Within DFT (r2SCAN), In₃AsS₃ [No. 8] is found to have a ΔH_f of -0.61 eV/atom.
cubic perovskite strontium titanium oxide (+1.2% biaxial strain in the (111) plane) was studied in optB88-vdW, where its mean atomic volume equals 12.4 Å³/atom. In experiments on unstrained SrTiO3 (Pm-3m), the volume is 11.91 Å³/atom (diffraction).
Sn₆SiGe₃ [No. 44] (at 1 GPa) was studied in DFT (r2SCAN), where its density of states N(E) averaged over approximately E_F ± 0.2 eV equals 0.064 states/eV per atom.
PbSi₄ [No. 44] was studied in DFT (PBEsol), where its bulk modulus B equals 72 GPa.
low quartz (silicon dioxide) was studied in SCAN+rVV10, where its theoretical minimum direct band gap equals 6.827 eV. In experiments on SiO2 (P42/mnm), the optical gap is 8.75 eV (single crystal, 290 K, optical absorption threshold).
Within DFT (r2SCAN), PdInF6 [P2/c] is found to have a ΔH_f of -2.09 eV/atom.
Ta₆W₅Ru [No. 71] was studied in PET-OMat-S (machine-learned potential), where its Hill-averaged shear modulus G_H equals 84.81 GPa, its Young's modulus (Voigt–Reuss–Hill average) equals 227.9 GPa, its polycrystalline Poisson's ratio ν (Hill average) equals 0.344, its v_L (polycrystal) equals 4.543 km s⁻¹, its polycrystalline transverse sound velocity equals 2.216 km s⁻¹ and its θ_D from elastic constants equals 289.0 K.
BAlSb₂ [No. 8] was studied in DFT (PBEsol), where its density of states N(E) averaged over approximately E_F ± 0.2 eV equals 0.320 states/eV per atom and its mean Fermi velocity ⟨v_F⟩ equals 8.102 10⁵ m/s.
Within r2SCAN+rVV10, PbClI [No. 62] is found to have a theoretical density of 6.779 g/cm3, a mean NN distance of 3.092 Å, a cell parameter along the b axis of 4.616 Å, a c-axis lattice parameter of 9.630 Å and a ⟨d_NN⟩ (Pb site, 5-fold coordination) of 3.109 Å.
Within r2SCAN+rVV10, Pd₃TeSSe₄ [No. 156] is found to have a density of states N(E) averaged over approximately E_F ± 0.2 eV of 0.415 states/eV per atom.
Within vdW-DF-cx, Hf₂Rh₂Zn [No. 71] is found to have a ΔH_f of -0.65 eV/atom.
In₄SnSb₂Se [No. 40] was studied in hybrid DFT (HSE06) (remark: doubtful: it includes the strain energy of another functional's geometry), where its ΔH_f equals -0.23 eV/atom.